{"compound": "MgPbGeSnSe₄", "space_group": "Imma", "method": "r²SCAN", "mass per unit volume [g/cm3]": 6.084, "average nearest-neighbor distance [angstrom]": 2.873, "lattice parameter along the a axis [angstrom]": 8.273, "cell length b [angstrom]": 11.72, "c-axis lattice parameter [angstrom]": 8.317, "mean bond length at the Pb site for 6-fold coordination [angstrom]": 2.935}
{"compound": "orthorhombic PtSi", "system": "point defect Be_{Pt}, site fraction 1/16", "method": "r²SCAN", "remark": "doubtful", "energy of substitution [eV]": 2.16}
{"compound": "Pd₆AuIn₅", "space_group": "Immm", "method": "r²SCAN", "lattice parameter along the a axis [angstrom]": 4.561, "cell length b [angstrom]": 6.603, "c-axis lattice parameter [angstrom]": 13.76, "mass per unit volume [g/cm3]": 11.29, "average nearest-neighbor distance [angstrom]": 2.780, "shortest interatomic contact [angstrom]": 2.761}
{"compound": "ZrTiSe4", "space_group": "C2/m", "method": "rVV10", "atomic volume [Å3/atom]": 24.3, "measured": "ZrTiSe4 (P2/m): volume 23.13 Å³/atom (diffraction)"}
{"compound": "Pt2Ni3Sn4", "space_group": "P3m1", "method": "MS-B86bl", "D(E) averaged from about 0.4 eV below to about 0.4 eV above EF [states/eV per atom]": 0.434}
{"compound": "D019 Ti₃Sn(101̄1) slab", "system": "3.4 Å slab", "method": "HISS", "D(E) averaged from about 0.2 eV below to about 0.2 eV above EF [states/eV per atom]": 0.889}
{"compound": "TaNi₅(100) slab", "space_group": "Cmmm", "system": "7.2 Å slab", "method": "r²SCAN", "E_vac − EF [eV]": 4.66}
{"compound": "ordered PtSe₁.₂Te₀.₈", "space_group": "P1̄", "system": "point defect V_{Pt}× (next to 6 Te), 30-atom simulation cell, with respect to the elemental phases", "method": "SevenNet-0 (machine-learned potential)", "remark": "doubtful: it includes the strain energy of another functional's geometry", "E_form [eV]": 1.52}
{"compound": "SrRuO3", "space_group": "I4/mcm", "system": "Pd substituting for Ru, 1 in 8", "method": "HSE06", "total spin magnetic moment of the cell [μ_B]": 16.02, "maximum atom-resolved spin moment [μ_B]": 1.488}
{"compound": "cubic perovskite TlMnCl₃", "space_group": "Pm3̄m", "system": "point defect Liᵢ×, 30-atom supercell", "method": "EV93", "remark": "doubtful: the moment doesn't fit the electron count, so bands are partly filled on this k-mesh", "total spin magnetic moment of the cell [μ_B]": 0.848, "maximum atom-resolved spin moment [μ_B]": 4.399}
{"compound": "ThPt₂B₂C(100) slab", "space_group": "I4/mmm", "system": "7.6 Å slab", "method": "HSE06", "D(E) averaged from about 0.2 eV below to about 0.2 eV above EF [states/eV per atom]": 0.496}
{"compound": "Ti₂FeCoSb₂", "space_group": "R3m", "system": "point defect V_{Sb}× (next to 1 Co and 3 Fe), 24-atom supercell", "method": "GAM", "remark": "doubtful", "spin polarisation in the vicinity of the Fermi level [%]": -55.72, "total spin magnetic moment of the cell [μ_B]": 3.012, "maximum atom-resolved spin moment [μ_B]": 2.268}